Computed values

DFT-LDA predicts that a sheet of MoTe2 (P-6m2) (2 layers) has a calculated smallest direct gap of 1.202 eV. In experiments on bulk MoTe2 (P63/mmc), the smallest direct gap is 1.03 eV (room-temperature photoluminescence).
r²SCAN predicts that Sc3Ir2Cu (110) (No. 123) (film 4.4 angstroms in thickness) has a calculated band gap of 0.00 eV.
HSE predicts that a neutral B interstitial in Ti2Ni9Sb (P4/mmm) (48-atom cell, from the pure elements) (remark: doubtful: it includes the strain energy of another functional's geometry) has a defect formation energy of 0.03 eV.
GGA-PBEsol predicts that aluminum-site silicon (Si(Al)) (site 2 of 2) in InAlO3 (No. 146) (1 out of 8) has a substitution energy of 1.81 eV.
r²SCAN gives a neutral indium vacancy (V(In)) (site 3 of 3) in In3GaS4Te2 (No. 8) (30-atom supercell) an average displacement of first-nearest-neighbor atoms away from the defect site of -0.293 Å and a maximum host-atom displacement of 0.873 Å.
HSE gives a neutral O vacancy (next to 2 Fe) in Ba2FeTaO6 (P4/mmm) (30-atom cell, from the pure elements) (remark: not the ground state; doubtful: it includes the strain energy of another functional's geometry) a defect formation energy of 3.95 eV.
DFT-LDA gives Ga4P2SbAs (No. 6) a volume per atom of 22.3 A^3/atom.
GGA-PBEsol gives BaHfS3 (10-10) (No. 167) (film 8.1 angstroms in thickness) a conduction band minimum below the vacuum level of 4.28 eV.
PET-MAD-S 1.6 (machine-learned potential) predicts that Nb4Te3SeS4 (Pm) (remark: doubtful: it includes the strain energy of another functional's geometry) has a ΔH_mix relative to NbSeS (R3m) and NbTeS (R3m) of -2.501 meV per atom.
PET-MAD-S 1.6+D3(BJ) (machine-learned potential) predicts that YClBr2 (C2/m) has a volume per atom of 33.8 A^3/atom.
PET-OMAD-S (machine-learned potential) predicts that Ag2ClBr (No. 122) has a G_Hill of 3.92 GPa, an E_VRH of 11.37 GPa, a second-order elastic constant C11 of 40.27 GPa, a second-order elastic constant C12 of 36.14 GPa, a second-order elastic constant C13 of 36.25 GPa and a second-order elastic constant C33 of 40.54 GPa.
HISS gives the (10-11) surface of IrCo (P-3m1) (8.8 Å film) (remark: doubtful) a work function of 4.53 eV.